Computed values

- C14 Os2Sc, zirconium atom occupying a scandium lattice site, 25% Zr: TPSS density of states within about 0.4 eV of the Fermi level 0.902 states/eV per atom
- PdMnTe2 (#164), (10-10) surface plane, 3.6 Å film: DFT (PBEsol) density of states within about 0.2 eV of the Fermi level 0.629 states/eV per atom, spin polarisation near the Fermi level -17.09 %, largest spin moment on one atom 3.977 μB
- Ru2Al3 (I4/mmm), (001) surface, 21.5 Å film: DFT (PBEsol) (remark: doubtful) density of states within about 0.2 eV of the Fermi level 0.241 states/eV per atom
- In2PSb (#160): DFT (PBE) (remark: doubtful) density of states within about 0.2 eV of the Fermi level 0.045 states/eV per atom
- LaRbO2 (#166), (11-20) surface plane, 5.6 Å film: DFT (PBE) electron affinity 1.40 eV
- orthorhombic GeSe, 2D slab, 3 layers: DFT (PBE) ionization potential 4.52 eV [expt.: GeSe (orthorhombic (GeS-type, Pnma)): ionisation energy 5.47 eV (photoemission)]
- HgIn (R-3m), Si substituting for In, under +2.4% of biaxial strain in the (0001) plane, 12.5% Si: DFT (PBEsol) density of states within about 0.4 eV of the Fermi level 0.418 states/eV per atom
- Mo2AsP (#31), (100) surface plane, 5.0 Å film: r2SCAN meta-GGA density of states within about 0.2 eV of the Fermi level 0.435 states/eV per atom
- TiSiC2 (P3m1), (11-20) surface, 8.1 Å film: DFT (PBE) ionization potential 4.30 eV
- NaLiTaNbO6 (R3): r2SCAN+rVV10 (remark: doubtful) mean electron effective mass 2.21 electron masses
- Y2O2Se (#139): TASK calculated band gap 3.63 eV
- zircon-type VLuO4, (110) surface plane, 7.5 Å film: r2SCAN meta-GGA mean distance to the nearest neighbour 1.793 Å, distance between the film's outermost nuclei 6.894 Å, shortest distance between two atoms 1.697 Å
- InGaSSe (P-6m2): PBEsol+D3(BJ) (remark: doubtful: it includes the strain energy of another functional's geometry) formation energy -0.57 eV per atom
- Ge2BiSb3Te8 (#6): rev-vdW-DF2 (remark: doubtful: the gap is so narrow that the bands may be inverted) mean electron effective mass 0.11 electron masses
- CaSrO2 (#187), (11-20) surface plane, 3.4 Å film: DFT (PBEsol) electron affinity 1.05 eV
- MoWS4 (#187): rVV10 volume 18.6 Å³ per atom
- CuPt-ordered AlGaAs2 (R3m), (11-20) surface, 6.0 Å film: RPBE+D3 (remark: doubtful: it includes the strain energy of another functional's geometry) surface energy 0.89 J/m²
- NiAs-type NiTe (P63/mmc), (10-10) surface, 6.9 Å film: DFT (PBEsol) work function 4.55 eV
- TiSSe (#160), 2D slab, 2 layers: PW91 (remark: doubtful: the smearing may have much effect on the result) calculated smallest direct gap 0.718 eV
- LiI, (110)-oriented slab, about 10 Å thick, with Ag for the outermost Li: r2SCAN+D3(BJ) electron affinity 3.81 eV
- L12 InNi3, (111) surface plane, 4.3 Å film: DFT (PBE) mean distance to the nearest neighbour 2.490 Å, distance between the film's outermost nuclei 2.897 Å, shortest distance between two atoms 2.420 Å
- SnMg2SiN4 (#82), aluminum atom occupying a tin lattice site, 1 in 4: DFT (PBEsol) (remark: doubtful) substitution energy -1.03 eV
- CdZnSe2O6 (#14): DFT-LDA energy of mixing from CdSeO3 and ZnSeO3 in the Pnma structure 2.998 meV/atom
- Be2CaCS (#156), (11-20) surface plane, 6.9 Å film: HSE06@PBE ionization potential 3.99 eV
- GaBP2 (#156), (11-20) surface plane, 5.2 Å film: DFT (PBEsol) ionization potential 5.33 eV
- bcc Pb: EAM (force field) volume 31.1 Å³ per atom [expt.: Pb (Fm-3m): volume 30.32 Å³/atom (diffraction)]
- HfTiSe4, sheet: r2SCAN meta-GGA electron affinity 5.40 eV
- MnWO4 (P2/c), (001) surface, 7.5 Å film: PW91 electron affinity 4.53 eV
- AuSb2 (#205), arsenic atom occupying an antimony lattice site, 1 in 16: DFT (PBE) density of states within about 0.4 eV of the Fermi level 0.426 states/eV per atom
- Zn3MgS2Se2 (#156), (11-20) surface plane, 8.0 Å film: PBEsol+D3 ionization potential 5.94 eV
- Ru2NbTa (#123), (110) surface plane, 4.3 Å film: DFT (PBEsol) density of states within about 0.2 eV of the Fermi level 0.980 states/eV per atom
- ZrO2 (Pca21), (100) surface, 8.0 Å film: DFT (PBE) surface energy 1.07 J/m² [expt.: ZrO2 (amorphous): mean surface energy 0.5 J/m² (surface in air, drop solution calorimetry)]